Computed values

Task: estimate the HSE06 result for a V_Se^{0} center in a sheet of tungsten selenide WSe2 (simulation box of 36 atoms) (remark: doubtful).
Answer: ionization energy 5.54 eV

Q: What does rev-vdW-DF2 give for a nanosheet of SnGeS2Se2 (space group C2/m) (2L)?
A: The conduction band minimum below the vacuum level is 5.90 eV.

Task: estimate the PBEsol result for a neutral Li interstitial in GaAl2N3 (space group P3m1) (24-atom cell).
Answer: calculated widest band gap in the vicinity of the Fermi level 2.890 eV and calculated E_LUMO − E_HOMO 0.000 eV
Experiment gives GaAl2N3 (alloy, P63mc) a band gap of 4.87 eV (film, optical transmittance and reflectance).

Q: What does r²SCAN give for a neutral Nb-on-Ta antisite in TaNbP2 (space group Imm2) (32-atom cell)?
A: The avg. 1NN radial relaxation around the defect (+ outward, − inward) is 0.004 Å and the maximum host-atom displacement Δr_max is 0.004 Å.

Q: What does HSE06 give for Bi3SbTe6 (space group Cm)?
A: The calculated band-gap energy is 0.42 eV.

Q: What does vdW-DF-cx give for a Ge_Sb center (next to 2 S, 1 Se and 3 Te) in Sb2SeSTe (space group P2/m) (substitution level 1/16)?
A: The calculated widest band gap in the vicinity of the Fermi level is 0.464 eV and the calculated E_LUMO − E_HOMO is 0.000 eV.

Task: estimate the r²SCAN result for a film, in (010) orientation, of nickel germanide NiGe (thickness of about 10 Å, with substitution of the outermost Ni by Pt).
Answer: DOS within ~0.2 eV of E_F 0.333 states/eV per atom

Q: What does PBEsol give for Ga substituting for Si (next to 2 Al, 2 Si and 8 Ti) in Ti4AlSi3 (space group I4/mmm) (1 in 12)?
A: The substitution energy E_sub is 0.23 eV.

Q: What does MACE-MPA-0 (machine-learned potential) give for the tantalum niobium phosphide TaNb3P4 (space group C2)?
A: The bulk modulus K is 208 GPa.

Task: estimate the PBE result for Nb2Ta2As3P (space group P1).
Answer: DOS within ~0.4 eV of E_F 0.232 states/eV per atom and enthalpy of mixing ΔH_mix from the C2 end members Nb4As3P and Ta4As3P -2.367 meV per atom

Q: What does PBEsol give for a (11-20) slab of tantalum niobium nitride TaNbN (space group P3m1) (film thickness 6.2 Å)?
A: The surface formation energy is 2.99 J m⁻².

Q: What does LDA give for the indium gallium selenide InGaSe2 (space group P-3m1)?
A: The harmonic mean of the directional hole effective masses is 0.116 mₑ.